First-principles data

We ran r2SCAN meta-GGA on the 197Au Mössbauer spectrum of ordered AuIn0.5Al0.5 (space group R-3m) and found that its quadrupole splitting (Au) is -1.68 mm/s, its field gradient Vzz (Au) is -15.8 ×10²¹ V/m² and its field gradient's asymmetry (Au) is 0.00.
We ran r2SCAN+rVV10 on Zn2AuTe3 (space group Cc) and found that its field gradient Vzz (Au) is 9.35 ×10²¹ V/m², its field gradient's asymmetry (Au) is 0.22, its quadrupole coupling size (Au) is 124 MHz and its highest NQR line (Au) is 62.3 MHz.
When AgHg2RhF8 (space group P2/m) is calculated with r2SCAN+rVV10, the field gradient Vzz (Hg) is 16.7 ×10²¹ V/m², the field gradient's asymmetry (Hg) is 0.67, the quadrupole coupling size (Hg) is 156 MHz and the highest NQR line (Hg) is 83.5 MHz.
We ran r2SCAN + spin-orbit coupling on SnNb2O6 (space group C2/c) and found that its undoped conductivity over relaxation time (best conducting, 900 K) is 0.00015 ×10¹⁸ per Ω m s, its undoped conductivity over relaxation time (second, 900 K) is 5.2e-05 ×10¹⁸ per Ω m s and its undoped conductivity over relaxation time (third, 900 K) is 5.1e-05 ×10¹⁸ per Ω m s.
When Ba2HgSbP (space group P2_1/m) is calculated with r2SCAN+rVV10, the field gradient Vzz (Hg) is 55.8 ×10²¹ V/m², the field gradient's asymmetry (Hg) is 0.46, the quadrupole coupling size (Hg) is 522 MHz and the highest NQR line (Hg) is 270 MHz.
We ran r2SCAN meta-GGA on the 193Ir Mössbauer spectrum of La4IrPd (space group P2_1/m) and found that its quadrupole splitting (Ir) is -4.79 mm/s, its field gradient Vzz (Ir) is -29.2 ×10²¹ V/m² and its field gradient's asymmetry (Ir) is 0.63.
We ran r2SCAN+rVV10 on the Sn(100)/Pb-ended PbTiO3(100) interface and found that its spacing is 3.01 Å.
We ran r2SCAN+rVV10 on the 193Ir Mössbauer spectrum of IrO(Se2O5)(SeO3) (space group Cc) and found that its quadrupole splitting (Ir) is -2.80 mm/s, its field gradient Vzz (Ir) is -16.9 ×10²¹ V/m² and its field gradient's asymmetry (Ir) is 0.66.
As measured, Rb2Cu2TiS4 (P42/mcm) has an optical gap of 2.19 eV (at an unstated temperature, from optical measurements). We ran G0W0 and the Bethe-Salpeter equation, for the lowest exciton, which may be dark or indirect on Rb2Cu2TiS4 (space group P42/mcm) (on the r2SCAN structure) (remark: estimated for the indirect exciton, with the direct one at 2.73 eV) and found that its theoretical optical gap is 2.46 eV.
When BaPt2InSn (space group P4/nmm) is calculated with r2SCAN meta-GGA, the field gradient Vzz (Ba) is 0.29 ×10²¹ V/m², the quadrupole coupling size (Ba) is 1.63 MHz and the highest NQR line (Ba) is 0.817 MHz.
When Fe7ZnAl4 (space group P-3m1) is calculated with r2SCAN meta-GGA, the plasma frequency is 5.53 eV, the rms Fermi velocity is 5.82 ×10⁵ m/s, the resistivity times mean free path is 12.2 ×10⁻¹⁶ Ω m², the lowest plasma frequency is 5.11 eV, the highest plasma frequency is 5.73 eV and the resistivity times mean free path along best axis is 11.5 ×10⁻¹⁶ Ω m².
We ran r2SCAN with HSE06 band edges on a Ga interstitial (Ga(i)) in ordered Ga0.5Al1.5O3 (space group R-3) (under the most favorable growth conditions for the defect) and found that its formation energy with Fermi level in mid gap is 3.96 eV.
When the complex formed by a N substitutional on O and a Sr substitutional on Zr (NO–SrZr) in monoclinic ZrO2 is calculated with HSE06 hybrid DFT (remark: N_O–Sr_Zr(0) is lower with its parts further apart), the metastable transition level above valence band (+1/0) is 1.96 eV and the metastable transition level below conduction band (+1/0) is 3.33 eV.
When a Mo0.5W0.5Te2/BiOI van der Waals heterostructure is calculated with r2SCAN+rVV10 with HSE06 band edges (remark: unreliable, as it has next to no gap; this method failed a lab check: barrier for holes), the hole barrier from the lower sheet into the upper is -1.877 eV.
When amorphous Nb0.6La0.4O2.1 on GaN is calculated with r2SCAN meta-GGA (remark: a learned potential made the glass), the insulator density is 5.066 g/cm³ and the insulator's optical permittivity is 4.184.
We ran r2SCAN with HSE06 band edges on a Hf substitutional on Y (HfY) in Y3IrO6 (space group R-3) (under the most favorable growth conditions for the defect) (remark: further charges may be stable) and found that its formation energy with Fermi level at valence band top (charge +1) is 0.24 eV.
We ran r2SCAN + spin-orbit coupling on VPd14Ga (space group P4/mmm) and found that its magnetic anisotropy constant is -0.069 MJ/m³ and its magnetic anisotropy energy is -0.10 meV per magnetic atom.
When Mg3AgAu (space group Pm-3m) is calculated with r2SCAN meta-GGA, the field gradient Vzz (Au) is -7.33 ×10²¹ V/m², the field gradient's asymmetry (Au) is 0.00, the quadrupole coupling size (Au) is 97.0 MHz and the highest NQR line (Au) is 48.5 MHz.
We ran r2SCAN meta-GGA on the complex formed by a Ca substitutional on La and a N substitutional on O (CaLa–NO) in rhombohedral perovskite LaAlO3 (remark: the host may rearrange around Ca_La–N_O(+1)) and found that its transition level above valence band (+2/+1) is 0.55 eV and its transition level above valence band (+1/-1) is 0.85 eV.
We ran r2SCAN meta-GGA on K4IrO5 (space group I4) and found that its field gradient Vzz (Ir) is 60.7 ×10²¹ V/m² and its field gradient's asymmetry (Ir) is 0.00.
As measured, La3CuGeSe7 (P63) has a band gap of 2.0 eV (hexagonal, approximate value). We ran GW (G0W0@r2SCAN) on La3CuGeSe7 (space group P6_3) and found that its theoretical band gap is 2.4 eV.
We ran HSE06 hybrid DFT on As on the In site (AsIn) in ordered InAs0.75P0.25 (space group Pmm2) (crystallographic site 1a located at 0, 0, 0) (remark: further charges may be stable) and found that its transition level above valence band (+2/+1) is 0.46 eV and its transition level below conduction band (+2/+1) is 0.17 eV.
When a neutral Si monovacancy (VSi) in MnSiN2 (space group Pna2_1) (Si-rich chemical potentials) is calculated with r2SCAN meta-GGA (remark: ends as Mn on Si's site, 4.2 Å from a vacancy of Mn), the defect formation energy is 6.5 eV.
We ran r2SCAN with HSE06 band edges on a Ti substitutional on Nb (TiNb) in Ca2LaNbO6 (space group R3) (under the most favorable growth conditions for the defect) and found that its formation energy with Fermi level at valence band top (charge +2) is 0.21 eV, its formation energy with Fermi level at valence band top (charge 0) is 1.65 eV and its formation energy with Fermi level at valence band top (charge -1) is 2.96 eV.
When BaCuSF (P4/nmm) is measured, the band gap is 3.2 eV (298 K, bulk sample, undoped). When BaCuSF (space group P4/nmm) (r2SCAN-optimized structure) is calculated with G0W0@PBE, the theoretical least direct gap is 3.05 eV.
We ran r2SCAN + spin-orbit coupling on FeNiIrZn (space group I-4m2) and found that its orbital moments (spins along c, Fe) is 0.087 μB, its orbital moments (spins along c, Ni) is 0.010 μB, its orbital moments (spins along c, Ir) is 0.071 μB, its orbital moments (spins along a, Fe) is 0.081 μB, its orbital moments (spins along a, Ni) is 0.021 μB and its orbital moments (spins along a, Ir) is 0.075 μB.
We ran r2SCAN with HSE06 band edges on a Si substitutional on vanadium (Si(V)) in alpha-Mg2V2O7 (space group P2_1/c) (Wyckoff 4e, fractional coordinates (0.19, 0.02, 0.81), defect formation energy minimized over allowed chemical potentials) (remark: further charges may be stable) and found that its formation energy with Fermi level at valence band top (charge 0) is 1.76 eV and its formation energy with Fermi level at valence band top (charge -1) is 3.64 eV.
When the 193Ir Mössbauer spectrum of YIrSn2 (space group Cmcm) is calculated with r2SCAN meta-GGA, the quadrupole splitting (Ir) is 1.99 mm/s, the field gradient Vzz (Ir) is 12.2 ×10²¹ V/m² and the field gradient's asymmetry (Ir) is 0.58.
We ran r2SCAN + spin-orbit coupling on Ta3Fe4Ga (space group R-3m) and found that its magnetic anisotropy constant is 2.03 MJ/m³ and its magnetic anisotropy energy is 0.35 meV per magnetic atom.
When a W substitutional on Ta (WTa) in tri-alpha-PbO2-type ZnTa2O6 (4c position, (x, y, z) = (0, 0.44, 0.25)) is calculated with r2SCAN with HSE06 band edges, the transition level above valence band (+1/0) is 3.75 eV and the transition level below conduction band (+1/0) is 0.90 eV.
When Th3SnN3 (space group C2/m) is calculated with r2SCAN meta-GGA, the net moment is 0.0 μB/atom.
We ran r2SCAN meta-GGA on S0.6Sb0.22Se0.18 glass and found that its static dielectric constant is 10.390.